Li$_2$PtGe$_2$ (space group I4$_1$/amd, #141) by r²SCAN -> computed band gap 0.00 eV
MgZrO$_3$ (space group R3c, #161), F interstitial defect (F$_{i}$) by r2SCAN, against HSE06's band edges -> defect donor level below the conduction band edge 4.19 eV, defect acceptor level above the valence band edge 2.27 eV, deepest defect level measured from the nearest band edge 2.27 eV
Ag$_3$Ge$_5$P$_6$ (space group I$\bar{4}$3m, #217) by an optimally tuned hybrid (PBE-based, with a spin-orbit correction) -> computed optimally tuned hybrid-functional separation between the lowest direct gap and the fundamental gap 0.06 eV
LaY$_3$S$_6$ (space group P2$_1$/m, #11) by an optimally tuned hybrid with spin-orbit coupling -> computed band gap 2.28 eV
SrAu$_2$Zn$_9$ (space group I4$_1$/amd, #141), (211) facet by r²SCAN -> surface energy per unit area 1.09 J m-2
AgC3O3N2H3S (space group P21/c) by DD-RSH-CAM with spin-orbit coupling -> computed E$_g$^dir − E$_g$ (DD-RSH-CAM) 0.14 eV
alpha-Ti$_2$O$_3$ by r²SCAN -> formation energy -3.16 eV atom⁻¹ [observed: formation enthalpy -1520.8 kJ/mol (s-A (low-temperature), 298 K)]
Ca$_3$Pd$_2$Zn$_3$ (space group Cmcm, #63) by r²SCAN -> computed band gap 0.00 eV
CsW$_2$O$_6$ (space group Fd$\bar{3}$m, #227), NM calculation by r2SCAN+rVV10 -> formation energy -2.37 eV atom⁻¹
Ag$_2$CdSiO$_4$ (space group I$\bar{4}$, #82) by HSE (remark: or more) -> smallest HSE06-calculated vertical energy difference between the electron band and the next band near the CB edge 3 eV, minimum direct CB1–CB2 splitting near the CBM (HSE06, up to 5 eV) 5.00 eV
Lu$_2$BiO$_2$ (space group I4/mmm, #139) by r²SCAN -> volume 19.0 Å^3/atom
Ca$_8$AlCr$_7$F$_{40}$ (space group P$\bar{1}$, #2) by r2SCAN+U -> volume 14.0 Å^3/atom
Bi$_{16}$Zr$_7$SnO$_{40}$ (space group Cm, #8) by r2SCANh -> computed band gap with SOC 2.10 eV, theoretical density 9.26 g/cm³
ScMoO2 (space group C2/c) by r2SCAN+U+rVV10 -> G-modulus 64 GPa, E 168 GPa
Co5Ga3 (space group Cmmm) by r²SCAN -> G-modulus 90 GPa, E 234 GPa
Y$_2$Si$_3$O$_3$N$_4$ (space group P2$_1$, #4) by r²SCAN -> formation energy -2.36 eV atom⁻¹
BaAs$_2$S$_4$ (space group P2$_1$/c, #14) by the study of doping limits (r2SCAN+rVV10, against HSE06's band edges) -> CBM energy minus n-type Fermi-level pinning energy 0.84 eV, VBM-referenced Fermi energy at the hole-doping limit 0.26 eV, min(n-type doping limit below CBM, p-type doping limit above VBM) 0.26 eV
HgBe$_{15}$Se$_8$S$_8$ (space group Fmm2, #42) by r2SCANh -> magnetic moment per atom 0.00 μB/atom
La$_4$RuSi$_5$O$_{18}$ (space group P1, #1) by r²SCAN -> formation energy -3.06 eV atom⁻¹
Ti$_2$ZnSi$_4$ (space group Cmcm, #63) by r²SCAN -> bulk modulus B$_0$ 130 GPa
Ag$_3$AsS$_4$ (space group I$\bar{4}$2m, #121) by r²SCAN -> volume 22.7 Å^3/atom [observed: Ag3AsS4 (Pmn21): volume 22.33 Å³/atom (diffraction)]
Eu$_2$CoAl$_4$Si$_2$ (space group I4/mmm, #139) by r²SCAN -> magnetic moment per atom 0.00 μB/atom
CdAl$_4$As$_4$S (space group R3m, #160) by HSE -> volume 23.4 Å^3/atom
half-Heusler LiMgBi, neutral vacancy on the Mg sublattice (VMg), magnesium-rich environment by r²SCAN -> E$_f$ 2.29 eV